Computed values

HISS gives Y3FeGa5 (P-62m) (remark: doubtful) an average volume per atom of 19.8 Å³ per atom.
HSE06 predicts that Li2BaCrO4 (I-42m) (on the lattice of Li2SrCrO4) has a B0 of 127 GPa.
BEEF-vdW predicts that Eu2BiSb2 (Immm) (-1% uniaxial strain along [010]) has a net magnetization of 2.75 μ_B/atom.
HSE06 predicts that HfGeO4 (Cmmm) (-1.2% (100) biaxial strain) has an energy at which optical absorption first reaches 10 per micrometre of 6.716 eV, a reflectance R at λ = 589 nm of 10.40 %, a n(589 nm) of 1.952, an absorption index k at 589 nm of 0.000, a n(193 nm) of 2.329 and an absorption index k at 193 nm of 0.100.
HSE06 gives Au2CuSn4 (R-3m) an average volume per atom of 22.8 Å³ per atom.
r²SCAN predicts that double perovskite Sr2NiWO6 (I4/m) has a lattice constant a of 5.556 angstrom, a unit-cell edge length c of 7.954 angstrom, a ρ of 6.950 g/cm³, an avg. NN distance rNN of 2.073 angstrom, a minimum first-shell distance around O of 1.922 angstrom and a largest O–ligand distance in the first coordination shell of 2.051 angstrom. As measured, it has a = 5.56, c = 7.917 Å (300 K, neutron powder diffraction). As measured, Sr2NiWO6 (tetragonal double perovskite, I4/m) has a density of 6.97 g/cm³ (powder, nanostructure, 292 K, X-ray density, nanocrystalline, 49 nm crystallites, XRD Rietveld refinement).
HSE06 predicts that Pd3Cd (Pm-3m) (at the lattice parameters of Pd3In) (remark: doubtful) has a ⟨vF⟩ of 6.038 10⁵ m/s.
GW (G0W0 from r2SCAN) gives AsCl5 (C2/m) (P = 1 GPa) a computed direct band gap of 3.067 eV.
SOGGA11 predicts that Y4In2O (P21/m) (remark: doubtful: it includes the strain energy of another functional's geometry) has a ΔEf of -1.16 eV/atom.
LDA predicts that CsKSn2As2 (P3m1) has a computed energy band gap of 0.31 eV.
PBEsol gives LiAlS2 (R3m) a c13 of 20.03 GPa, a c33 of 130.7 GPa, a c44 of 0.97 GPa, a median photon energy of the optical transitions of 6.559 eV and a ν (Hill average) of 0.381.
r2SCAN+D3(BJ) gives C7H10O5 (P21) (at 0.5 GPa) a lowest Γ-point phonon frequency excluding acoustic modes (imaginary reported as negative) of 53.74 cm^-1.
PBEsol gives InAlO3 (R3c) (ε_biax = -3% in the (10-10) plane, all other strains zero) (remark: without LO-TO splitting) a highest Γ-point phonon frequency of 741 cm^-1.
vdW-DF2 predicts that Mg2GdAg (I4/mmm) (P = 4.5 GPa) has an average volume per atom of 21.6 Å³ per atom.
r2SCAN+D3(BJ) predicts that In3B2Sb5 (I-4m2) has a computed energy band gap of 0.00 eV.
r²SCAN gives BaCdPCl (R3m) a B0 of 22 GPa.